Calculated properties

r²SCAN+rVV10 predicts that Te [#148] has an average volume per atom of 35 Å^3/atom. Experimentally, Te (P3221) has a volume of 33.77 Å³/atom (diffraction).
r²SCAN+rVV10 gives TlPuBr5 [C2/c] an average volume per atom of 34 Å^3/atom.
r²SCAN+rVV10 predicts that SbS2 [P21] has an average volume per atom of 24 Å^3/atom.
r²SCAN+rVV10 gives RuBr₂Cl [#38] an average volume per atom of 25 Å^3/atom.
DFT-r2SCAN predicts that Nb₂La₂O₅S₂ [#139] has an average volume per atom of 17 Å^3/atom.
r²SCAN+U gives NiAg₂Cl₄ [#65] an average volume per atom of 23 Å^3/atom.
DFT-r2SCAN predicts that AuY₆Se₅ [#12] has an average volume per atom of 25 Å^3/atom.
r²SCAN+U predicts that V₂UTlO₈ [#164] has an average volume per atom of 19 Å^3/atom.
DFT-r2SCAN gives fluorite-type HgF₂ an average volume per atom of 14 Å^3/atom. When it is measured, the volume is 14.17 Å³/atom (diffraction).
DFT-r2SCAN gives Pu₂SrBa₃O₉ [#12] an average volume per atom of 17 Å^3/atom.
DFT-r2SCAN gives TiCu6Al6 [Immm] an average volume per atom of 14 Å^3/atom.
DFT-r2SCAN gives SnZr₂N [#166] an average volume per atom of 17 Å^3/atom.
r²SCAN+U predicts that LiWSb2O8 [Cmmm] has an average volume per atom of 11 Å^3/atom.
DFT-r2SCAN gives Sr2PdGa2 [C2/m] an average volume per atom of 26 Å^3/atom.
DFT-r2SCAN predicts that Sc₄NBrCl₄ [#12] has an average volume per atom of 20 Å^3/atom.
DFT-r2SCAN gives Ca3Au2Sb [P-3m1] an average volume per atom of 26 Å^3/atom.